First-principles data

According to PET-MAD-S 1.6 (machine-learned potential), the (100) face of Cu9Ag (space group C2/m) (16.2 Å slab) has a specific surface energy of 1.8 J m⁻².

At the PBEsol+DMFT level, the (101) surface of Nb4NiP (space group P4/mcc) (3.8 Å film) shows a theoretical band-gap energy of 0.0 eV.

According to hybrid DFT (HSE06), Sn4S5 (space group I4/m) (remark: doubtful: it includes the strain energy of another functional's geometry) has a formation energy per atom of -0.3 eV per atom.

According to rVV10, a sheet of GaSF (space group Pnnm) (4 layers) has a hole effective mass (harmonic mean over directions) of 6.981 mₑ.

At the hybrid DFT (HSE06) level, the (100) surface of KCuO2 (space group Cmcm) (4.5 Å film) shows a mean distance to the closest neighbouring atom of 1.985 Å, a geometric slab thickness excluding atomic radii of 2.554 Å and a shortest interatomic contact of 1.802 Å.

According to hybrid DFT (HSE06), Hg5Cd2Te7 (space group I-4m2) has a theoretical widest band gap in the vicinity of the Fermi level of 0.294 eV and a theoretical energy of the lowest unoccupied state relative to the highest occupied state of 0.294 eV.

At the DFT (r2SCAN) level, rutile MoO2 (space group P42/mnm) shows an atomic volume of 11 Å^3/atom. When it is measured, the volume is 11.02 Å³/atom (diffraction).

According to vdW-DF3-opt1, Mg2Rh (space group Cmcm) (remark: doubtful: it includes the strain energy of another functional's geometry) has a formation energy per atom of -0.4 eV per atom.

According to DFT (PBEsol), Zn2SnGeW2O12 (space group P-3) has an orientationally averaged electronic relative permittivity ε_r,∞ of 5.883, a n_avg (long-wavelength limit, mean over directions) of 2.425 and a birefringence n_∥ − n_⊥ relative to the optic axis of -0.077.

According to DFT (PBEsol), MnTiSc2Si2 (space group P-4m2) has a density of states within about 0.2 eV of the Fermi energy of 0.941 states/eV per atom, a spin polarisation near the Fermi level of -14.78 %, an elastic tensor component C11 of 97.55 GPa, an elastic tensor component C12 of 111.4 GPa, an elastic tensor component C13 of 82.40 GPa and an elastic tensor component C33 of 230.2 GPa.

According to hybrid DFT (HSE06), a neutral cadmium-on-ytterbium antisite defect (14-fold site) in CdCu2Yb5 (space group I4/mcm) (simulation box of 32 atoms) (remark: doubtful) has a density of states within about 0.4 eV of the Fermi energy of 0.513 states/eV per atom.

At the DFT (r2SCAN) level, Ru2LaGeP (space group I4mm) shows a lattice constant a of 4.178 Å, a c of 10.27 Å, a ρ_calc of 8.236 g/cc, a mean distance to the closest neighbouring atom of 2.531 Å and a shortest interatomic contact of 2.326 Å.

According to DFT (r2SCAN), As substituting for Si (site 1 of 2) in CaLaAgSi3 (space group Fmmm) (1 in 12) has a density of states within about 0.4 eV of the Fermi energy of 0.360 states/eV per atom.

According to DFT (r2SCAN), a neutral Ru-on-Te antisite (3-fold site) in Ru3Te8 (space group R-3) (33-atom cell, Ru-rich) has a formation enthalpy of 2.8 eV.

At the hybrid DFT (HSE06) level, the (100) face of Zn8PdCa3 (space group C2/m) (13.1 Å slab) shows a work function of 3.2 eV.

At the hybrid DFT (HSE06) level, the (010) face of AuK5Cl4 (space group C2/m) (8.9 Å slab) shows a theoretical direct gap E_g,dir of 3.813 eV.